TaNbS2Te2 [P-6m2], -3% biaxial strain in the (0001) plane by PBE+D3(BJ) → a 3.342 Å, cell length c 12.72 Å, crystal density 8.006 g/cm3, average nearest-neighbor distance 2.624 Å, shortest Te–neighbor distance in the first coordination shell 2.778 Å, longest Te bond length in the first coordination shell 2.778 Å
Pb3ZrTi2O9 [P4mm] by PBE → electron band mass 0.97 m_0
tetragonal InNaTe2 [I4/mcm], at a pressure of 0.5 GPa by PBEsol → computed energy band gap 0.53 eV
HfSn2S3Se3 [P3m1], on the lattice of TiSn2S3Se3 by PBE+D3(BJ) → average nearest-neighbor distance 2.602 Å, average distance from the Hf site to its 6 nearest neighbors 2.602 Å
rhombohedral Si7C3 [R3m], -1.5% (0001) biaxial strain by BLYP (remark: doubtful) → E_strain 4.366 meV atom⁻¹
monoclinic Ge7C [Cm] by PBE+D3 → electronic DOS in a window of about ±0.2 eV centered on the Fermi energy 0.068 states/eV per atom
orthorhombic Re2GdB2 [Fddd] by PBE+U → maximum atom-resolved spin moment 6.900 μ_B
monoclinic InSe, +2.25% axial strain in the [010] direction by PBE+D3 → average volume per atom 27.2 Å³/atom
PdCuCoSn [P3m1] by LDA → heat of formation 0.16 eV per atom
hexagonal NiSb, +1% (0001) biaxial strain by PBEsol → average volume per atom 17.0 Å³/atom; vs measured: unstrained NiSb (P63/mmc): volume = 17.28 Å³/atom (diffraction)
hexagonal Sr2RbAsI2 [P-6m2] by PET-OMAD-S (machine-learned potential) → modulus of rigidity (Hill average) 12.01 GPa, Young's modulus E in the Hill approximation 30.31 GPa, single-crystal elastic constant C11 34.58 GPa, single-crystal elastic constant C12 18.53 GPa, single-crystal elastic constant C13 10.52 GPa, single-crystal elastic constant C33 42.75 GPa
Y4Pd4SiBi [P4/m] by PBE → electronic DOS in a window of about ±0.2 eV centered on the Fermi energy 0.595 states/eV per atom